Simulation summary

Hf3In3IrPd (P-6, hexagonal), -1% (11-20) biaxial strain; DFT (r2SCAN); lattice constant c 3.280 Å; density 12.44 g/cm³; mean distance to the nearest neighbour 2.795 Å; shortest distance from Ir to its first shell of neighbours 2.711 Å; longest distance from Ir to its first shell of neighbours 3.280 Å; strain normal to the (11-20) plane 0.967 %
NbSSe2Te3Zr2 (Cm, monoclinic); r²SCAN+D3(BJ) (remark: doubtful: two programs disagree under rVV10); lattice constant c 9.439 Å
C8H10 (Pbca, orthorhombic), -4.5% (100) biaxial strain; HSE06+D3 (remark: doubtful: two programs disagree under rVV10); lattice constant c 6.652 Å; vs experiment: C8H10 (Pbca): a = 5.953, b = 16.743, c = 7.059 Å (150 K, diffraction, on the paper's own axes)
NpSn3 (P4/mmm, tetragonal), +1% (100) biaxial strain; DFT-PBEsol; lattice constant c 4.579 Å; density 10.23 g/cm³; mean distance to the nearest neighbour 3.224 Å; shortest distance from Np to its first shell of neighbours 3.224 Å; longest distance from Np to its first shell of neighbours 3.257 Å; strain normal to the (100) plane -0.999 %